First-principles data

## alpha-Fe(001) surface, 18.4-Å-thick slab
LDA (VWN) results
density of states within about 0.2 eV of the Fermi level: 1.168 states/eV per atom
spin polarisation near the Fermi level: 7.34 %
largest spin moment on one atom: 2.872 μB

## In₃TeSeS in Cm
LDA results
remark: doubtful: it includes the strain energy of another functional's geometry
formation energy: -0.46 eV/atom

## wurtzite MgSe
r2SCAN results
lattice constant a: 4.216 Å
lattice constant c: 6.805 Å
density: 3.274 g/cm³
mean distance to the nearest neighbour: 2.570 Å
shortest distance between two atoms: 2.570 Å
observed: a = 4.145, c = 6.723 Å (hexagonal); MgSe (rock salt, Fm-3m): density 4.2 g/cm³

## TiSiO₄ in C2, substitutional F impurity at the O site (F_O) (site 4 of 5), x_F = 12.5%
PBE results
lattice constant a: 5.782 Å
lattice constant b: 9.991 Å
lattice constant c: 8.973 Å
mean distance from the doped site to its 2 nearest neighbours: 1.775 Å
change in volume per atom: 3.794 %

## CrO3 in Ama2, V substituting for Cr, 25% V
SCAN results
net spin moment of the cell: 1 μB
largest spin moment on one atom: 0.411 μB

## SnGeBi₄Te₈ in Cm, two-dimensional (2D) nanosheet, thickness 1 layer
SevenNet-l3i5+D3(BJ) (machine-learned potential) results
cleavage energy: 0.48 J/m2

## FeTeS in P2₁/c
MACE-MPA-0 (machine-learned potential) results
lowest optical phonon at the zone centre (negative if imaginary): 81.11 cm⁻¹

## TiVGe4 in F222
SevenNet-0 (machine-learned potential) results
volume: 15.5 Å³/atom

## MoTiN₂(112̄0) surface in P6̄m2, 7.2-Å-thick slab
PET-OMAD-S (machine-learned potential) results
surface energy: 2.80 J/m2

## Ca₄SiI₂Br₂ in P4̄2m
LDA results
formation energy: -1.31 eV/atom

## Zn₂Li₃SbO₆ in C2/m
PBE0@PBE results
calculated smallest direct gap: 5.155 eV

## Rh, (111) film, about 11 Å thick, with Ir for the outermost Rh
PBEsol results
mean distance to the nearest neighbour: 2.656 Å
height between the outermost atoms: 8.672 Å
distance from a replaced site to the nearest atom of the rest of the film: 2.651 Å

## MoW₃ in Cmmm, substitutional Zr impurity at the W site (Zr_W) (site 4 of 4), x_Zr = 4.17%
PBEsol results
density of states within about 0.4 eV of the Fermi level: 0.476 states/eV per atom

## InBr3 in C2/m
HSE06@PBE results
calculated band gap: 3.48 eV

## InAl₃P₂Sb₂(010) surface in Cm, 10.6-Å-thick slab
r2SCAN results
electron affinity: 4.28 eV

## GaAlCu₂O₄ in P3̄m1, neutral Ga on the Al site (Ga_Al), simulation box of 32 atoms
HSE06 results
calculated widest gap near the Fermi level: 2.629 eV
calculated gap between filled and empty levels: 2.629 eV
observed: undoped CuAl0.5Ga0.5O2 (alloy, R-3m): band gap 2.84 eV (optical absorption)

## SiC(112̄0) surface in R3̄m, 7.7-Å-thick slab
non-SCC DFTB (tight binding) results
surface energy: 2.36 J/m2
observed: SiC (phase not stated): mean surface energy 2.8 J/m² (ceramic)

## Mg₂PCl(112̄0) surface in P6̄m2, 11.2-Å-thick slab
MACE-MPA-0 (machine-learned potential) results
surface energy: 0.26 J/m2

## NbWB4 in P-6m2, neutral B vacancy (site 2 of 6), 48-atom cell
PBE results
mean outward shift of the defect site's first shell of neighbours: 0.109 Å
largest shift of a host atom: 0.109 Å

## Ge₃Si₇ in C2
HSE06@PBE results
calculated widest gap near the Fermi level: 1.104 eV
calculated gap between filled and empty levels: 1.104 eV
observed: Si0.7Ge0.3 (alloy, amorphous): optical gap 1.55 eV (film, hydrogenated (a-Si1-xGex:H), glow discharge)

## tetragonal TlInSe2 in I4/mcm, (101) surface, 7.8 Å film
PBE results
electron affinity: 3.57 eV

## SnS₂, substitutional As impurity at the S site (As_S) in a sheet, on 1 of 24 sublattice sites
HSE06+D3(BJ) results
remark: doubtful
ionization potential: 6.82 eV

## CdI2-type MgI₂, two-dimensional (2D) nanosheet, 4L
HSE06@PBE results
ionization potential: 6.96 eV

## HfNCl, substitutional Nb impurity at the Hf site (Nb_Hf) in a sheet, on 1 of 8 sublattice sites
PBEsol results
remark: doubtful
work function: 4.50 eV

## half-Heusler CoTiAs
r2SCAN+rVV10 results
calculated band gap: 1.48 eV

## Mo₂S₃Se in P2₁/m, two-dimensional (2D) nanosheet, 2L
r2SCAN+rVV10 results
electron effective mass: 0.55 m_e

## CoRh(100) surface in Pmmn, 9.1-Å-thick slab
LDA results
mean distance to the nearest neighbour: 2.440 Å
distance between the film's outermost nuclei: 7.722 Å
shortest distance between two atoms: 2.372 Å

## Sn₃Ge₂Pb in Imm2
PET-OMAD-S (machine-learned potential) results
volume: 31.5 Å³/atom

## In₂Sc₃N₅ in C2/m
r2SCAN results
volume: 12.0 Å³/atom

## chalcopyrite-type ZnSiP₂(110) surface, 13.4-Å-thick slab
PBE results
ionization potential: 5.54 eV

## GaBNSb(112̄0) surface in R3m, 5.2-Å-thick slab
PBEsol results
mean distance to the nearest neighbour: 1.777 Å
distance between the film's outermost nuclei: 4.232 Å
shortest distance between two atoms: 1.388 Å

## tetragonal InAgSe₂, neutral Ag on the Se site (Ag_Se), 32-atom supercell, elemental reference states
SevenNet-0 (machine-learned potential) results
formation energy: 2.08 eV